[DFT (PBEsol)] YSc2GaN4 (I-4m2): average volume per atom = 11.7 A^3/atom
[optB88-vdW] Rb3Sr (Pm-3m): average volume per atom = 78.5 A^3/atom
[MACE-MPA-0 (machine-learned potential)] ZrRu2Nb2N5 (Imm2), at 15 gigapascals: average volume per atom = 10.4 A^3/atom
[MACE-MPA-0 (machine-learned potential)] IrPtO4 (Pmmm), -1% (001) biaxial strain: average volume per atom = 11.0 A^3/atom
[rigid-ion Morse (force field)] Ba2TiSnO6 (P4/mmm), +1.5% (001) biaxial strain: average volume per atom = 13.6 A^3/atom
[PET-OMAD-S (machine-learned potential)] WTiO4 (Cmmm), -1.5% (100) biaxial strain: average volume per atom = 10.5 A^3/atom
[DFT (r2SCAN)] Sc4AlInN6 (C2/m): average volume per atom = 11.1 A^3/atom
[AM05] zinc-blende ScN (F-43m): average volume per atom = 14.3 A^3/atom [experimental value: ScN (Fm-3m): volume = 11.39 Å³/atom (diffraction)]